Computed values

GGA-PBE gives hexagonal NbB2 (under 2.5 GPa) a cell parameter a of 3.101 Å, a c-axis length of 3.312 Å, a D_calc of 6.896 g/cc, an average nearest-neighbour interatomic distance of 2.006 Å, a shortest Nb–X distance (X in the first shell) of 2.439 Å and a maximum first-shell bond length around niobium of 2.439 Å. Experiment gives NbB2 (hexagonal, P6/mmm) at ambient pressure a = 3.086 Å and a density of 6.97 g/cm³.
GGA-PBE gives CoAg (space group P-6m2) a cell parameter a of 2.709 Å, a c-axis length of 4.598 Å, a D_calc of 9.475 g/cc, an average nearest-neighbour interatomic distance of 2.709 Å, a shortest Co–X distance (X in the first shell) of 2.709 Å and a maximum first-shell bond length around cobalt of 2.781 Å.
LDA gives a sheet of Bi2AsSb3Se4Te5 a cell parameter a of 4.090 Å, a cell parameter along the b axis of 21.33 Å, an average nearest-neighbour interatomic distance of 2.870 Å, a thickness excluding van der Waals radii of 7.087 Å, a shortest Se–X distance (X in the first shell) of 2.761 Å and a maximum first-shell bond length around selenium of 3.059 Å.
GGA-PBEsol gives SnGe3Si2N8 (space group Pm) (+0.8% uniaxial strain along [100]) a cell parameter a of 8.089 Å, a cell parameter along the b axis of 3.074 Å, a c-axis length of 8.048 Å, a D_calc of 4.830 g/cc, an average nearest-neighbour interatomic distance of 1.800 Å and a shortest Si–X distance (X in the first shell) of 1.740 Å.
LDA predicts that Cs2Nb2I3Br3 (space group Amm2) (-1% biaxial strain in the (001) plane) has a cell parameter a of 5.693 Å, a cell parameter along the b axis of 7.907 Å, a c-axis length of 14.23 Å, a D_calc of 5.559 g/cc, an average nearest-neighbour interatomic distance of 2.856 Å and a shortest Br–X distance (X in the first shell) of 2.670 Å.
GGA-PBE gives Na2SO (space group P-6m2) (under 5 GPa) a cell parameter a of 4.037 Å, a c-axis length of 8.952 Å, a D_calc of 2.472 g/cc, an average nearest-neighbour interatomic distance of 2.211 Å and an average of the 7 shortest interatomic distances from the S site of 2.590 Å.
PBE+D3(BJ) predicts that Bi2Te (space group P4/nmm) (under 1.5 GPa) has a cell parameter a of 3.873 Å, a c-axis length of 11.62 Å, a D_calc of 10.39 g/cc, an average nearest-neighbour interatomic distance of 3.219 Å, a shortest Te–X distance (X in the first shell) of 3.181 Å and a maximum first-shell bond length around tellurium of 3.181 Å.
r2SCAN+D3(BJ) predicts that TaSnPt2Se8 (space group P2/m) has a cell parameter a of 5.798 Å, a cell parameter along the b axis of 7.577 Å, a c-axis length of 6.319 Å, a D_calc of 7.906 g/cc, an average nearest-neighbour interatomic distance of 2.557 Å and an interaxial angle β in the conventional cell of 90.61 deg.
GGA-PBEsol gives LuIn3 (space group Pm-3m) a cell parameter a of 4.510 Å, a D_calc of 9.400 g/cc, an average nearest-neighbour interatomic distance of 3.189 Å, a shortest Lu–X distance (X in the first shell) of 3.189 Å and a maximum first-shell bond length around lutetium of 3.189 Å. As measured, it has a = 4.553 Å (diffraction).
r²SCAN predicts that TiSiC2 (space group P3m1) (uniaxial [1-100] strain of +4.5%) has a cell parameter a of 3.292 Å, a c-axis length of 10.50 Å, a D_calc of 3.463 g/cc, an average nearest-neighbour interatomic distance of 1.942 Å, a shortest Si–X distance (X in the first shell) of 1.888 Å and a maximum first-shell bond length around silicon of 2.004 Å.
GGA-PBE gives Cu2In5 (space group I4/mmm) (under 8 GPa) a cell parameter a of 3.060 Å, a c-axis length of 29.04 Å, a D_calc of 8.562 g/cc and an average nearest-neighbour interatomic distance of 2.863 Å.
PBE+D3(BJ) gives CuBiBr2I2 (space group P2/m) (under 1.5 GPa) a cell parameter a of 6.295 Å, a cell parameter along the b axis of 4.020 Å, a c-axis length of 7.098 Å, a D_calc of 6.351 g/cc and an average nearest-neighbour interatomic distance of 2.821 Å.
LDA predicts that an isolated sheet of MgSn2O3 has a cell parameter a of 5.389 Å, a cell parameter along the b axis of 16.09 Å, an average nearest-neighbour interatomic distance of 2.035 Å, a thickness excluding van der Waals radii of 2.362 Å, a shortest O–X distance (X in the first shell) of 1.956 Å and a maximum first-shell bond length around oxygen of 2.225 Å.
r²SCAN predicts that V5B2Si T2 phase (uniaxial [110] strain of +1%) has a cell parameter a of 5.781 Å, a c-axis length of 10.69 Å, a D_calc of 5.664 g/cc, an average nearest-neighbour interatomic distance of 2.180 Å, a shortest V–X distance (X in the first shell) of 2.227 Å and a maximum first-shell bond length around vanadium of 2.671 Å. When unstrained V5B2Si (T2, I4/mcm) is measured, a = 5.81, c = 10.79 Å (X-ray powder diffraction).
r²SCAN predicts that KHgCl3 (space group Pm-3m) (at 1 GPa) has a cell parameter a of 5.228 Å, a D_calc of 4.022 g/cc, an average nearest-neighbour interatomic distance of 2.830 Å, a shortest Cl–X distance (X in the first shell) of 2.614 Å, a maximum first-shell bond length around chlorine of 2.614 Å and a volume change of -2.689 %.
GGA-PBEsol predicts that CaPbSn2O6 (space group P4/mmm) (under 15 GPa) has a cell parameter a of 3.944 Å, a c-axis length of 7.890 Å, a D_calc of 7.858 g/cc, an average nearest-neighbour interatomic distance of 2.127 Å, a shortest Ca–X distance (X in the first shell) of 2.735 Å and a maximum first-shell bond length around calcium of 2.789 Å.
r²SCAN predicts that Ta2TiC3 (space group Immm) has a cell parameter a of 3.130 Å, a cell parameter along the b axis of 4.427 Å, a c-axis length of 9.391 Å, a D_calc of 11.38 g/cc and an average nearest-neighbour interatomic distance of 2.200 Å.
GGA-PBEsol gives PbGeCSi (space group R3m) (under 16 GPa) a cell parameter a of 3.019 Å, a c-axis length of 23.68 Å, a D_calc of 8.526 g/cc, an average nearest-neighbour interatomic distance of 2.104 Å, a shortest Si–X distance (X in the first shell) of 1.809 Å and a maximum first-shell bond length around silicon of 1.809 Å.
PBE+D3(BJ) gives BiSb3Te6 (space group Pm) a cell parameter a of 7.455 Å, a cell parameter along the b axis of 4.299 Å, a c-axis length of 10.30 Å, a D_calc of 6.945 g/cc, an average nearest-neighbour interatomic distance of 3.030 Å and an interaxial angle β in the conventional cell of 104.0 deg.
GGA-PBEsol predicts that BaBiO2Br (space group I4mm) (uniaxial [110] strain of +2%) has a cell parameter a of 4.095 Å, a c-axis length of 13.42 Å, a D_calc of 6.766 g/cc, an average nearest-neighbour interatomic distance of 2.549 Å, a shortest Bi–X distance (X in the first shell) of 2.251 Å and a maximum first-shell bond length around bismuth of 2.251 Å.
GGA-PBE predicts that LaNiHgSi (space group Cmmm) (+2% biaxial strain parallel to (001)) has a cell parameter a of 4.322 Å, a cell parameter along the b axis of 18.19 Å, a c-axis length of 4.325 Å, a D_calc of 8.327 g/cc, an average nearest-neighbour interatomic distance of 2.619 Å and a shortest Si–X distance (X in the first shell) of 2.255 Å.
GGA-PBEsol predicts that CoNi3Al4 (space group P4/mmm) (-0.75% biaxial strain parallel to (001)) has a cell parameter a of 4.009 Å, a c-axis length of 5.763 Å, a D_calc of 6.149 g/cc, an average nearest-neighbour interatomic distance of 2.465 Å, a shortest Co–X distance (X in the first shell) of 2.462 Å and a maximum first-shell bond length around cobalt of 2.462 Å.
GGA-PBEsol gives Ca2TiSnO6 (space group Pmm2) a cell parameter a of 3.919 Å, a cell parameter along the b axis of 7.800 Å, a c-axis length of 4.102 Å, a D_calc of 4.538 g/cc and an average nearest-neighbour interatomic distance of 2.012 Å.
GGA-PBEsol predicts that CdTi4P4S (space group I4/mmm) (under 16 GPa) has a cell parameter a of 8.176 Å, a c-axis length of 4.817 Å, a D_calc of 4.743 g/cc, an average nearest-neighbour interatomic distance of 2.341 Å, a shortest S–X distance (X in the first shell) of 2.408 Å and a maximum first-shell bond length around sulfur of 2.449 Å.
GGA-PBE gives CuAlAsBr (space group I212121) (+1.6% biaxial strain parallel to (001)) a cell parameter a of 6.002 Å, a cell parameter along the b axis of 6.206 Å, a D_calc of 3.883 g/cc, an average nearest-neighbour interatomic distance of 2.402 Å, a shortest Al–X distance (X in the first shell) of 2.425 Å and a maximum first-shell bond length around aluminum of 2.530 Å.
GGA-PBE predicts that Ga5AlP6 (space group Cm) has a cell parameter a of 12.91 Å, a cell parameter along the b axis of 3.894 Å, a c-axis length of 11.01 Å, a D_calc of 3.726 g/cc, an average nearest-neighbour interatomic distance of 2.382 Å and an interaxial angle β in the conventional cell of 115.2 deg.
GGA-PBE gives Ta3Nb5N8 (space group Imm2) (uniaxial [001] strain of -1.2%) a cell parameter a of 2.990 Å, a cell parameter along the b axis of 22.41 Å, a c-axis length of 5.095 Å, a D_calc of 10.89 g/cc, an average nearest-neighbour interatomic distance of 2.198 Å and a shortest Nb–X distance (X in the first shell) of 2.204 Å.
LDA predicts that Cs2PbSnCl6 (space group P4/m) (under 4 GPa) has a cell parameter a of 7.237 Å, a c-axis length of 5.471 Å, a D_calc of 4.662 g/cc, an average nearest-neighbour interatomic distance of 2.793 Å and an average of the 2 shortest interatomic distances from the Cl site of 2.698 Å.
GGA-PBEsol gives an isolated sheet of MnBi2Te4 a cell parameter a of 4.258 Å, an average nearest-neighbour interatomic distance of 2.957 Å, a thickness excluding van der Waals radii of 10.77 Å, a shortest Te–X distance (X in the first shell) of 2.877 Å and a maximum first-shell bond length around tellurium of 3.016 Å.
r²SCAN predicts that Ta2W3CN4 (space group P-6m2) (-2% biaxial strain in the (11-20) plane) has a cell parameter a of 2.886 Å, a c-axis length of 14.10 Å, a D_calc of 15.76 g/cc, an average nearest-neighbour interatomic distance of 2.156 Å, a shortest Ta–X distance (X in the first shell) of 2.186 Å and a maximum first-shell bond length around tantalum of 2.278 Å.
PBE+D3(BJ) predicts that Hf2P3I3 (space group Pm) (-1% biaxial strain in the (001) plane) has a cell parameter a of 7.774 Å, a cell parameter along the b axis of 3.621 Å, a c-axis length of 8.815 Å, a D_calc of 6.029 g/cc, an average nearest-neighbour interatomic distance of 2.542 Å and a shortest P–X distance (X in the first shell) of 2.197 Å.
GGA-PBEsol predicts that Rb2MnF4 (space group I4/mmm) (-0.75% biaxial strain parallel to (001)) has a cell parameter a of 4.181 Å, a c-axis length of 13.81 Å, a D_calc of 4.152 g/cc, an average nearest-neighbour interatomic distance of 2.291 Å, a shortest Mn–X distance (X in the first shell) of 2.091 Å and a maximum first-shell bond length around manganese of 2.106 Å. As measured, unstrained Rb2MnF4 (K2NiF4 type, I4/mmm) has a density of 3.95 g/cm³ (293 K, pycnometry). As measured, unstrained Rb2MnF4 (tetragonal, I4/mmm) has a = 4.25, c = 13.92 Å (X-ray powder diffraction).